Calculated properties

[Boltzmann equation in r2SCAN] Ag2BaSe4Sn (I222), temperature: 300: mean phonon Γ/ω at 300 K (r2SCAN BTE) = 9.04 %
[HSE] ditantalum pentoxide (C2/c): calculated Eg (direct) = 4.45 eV, ρ = 7.62 g/cc, energy relative to competing phases = -124 meV atom⁻¹ [measured: Ta2O5 (Amm2): band gap 4.0 eV (powder, diffuse reflectance); Ta2O5 (rhombic): density 8.2 g/cm³]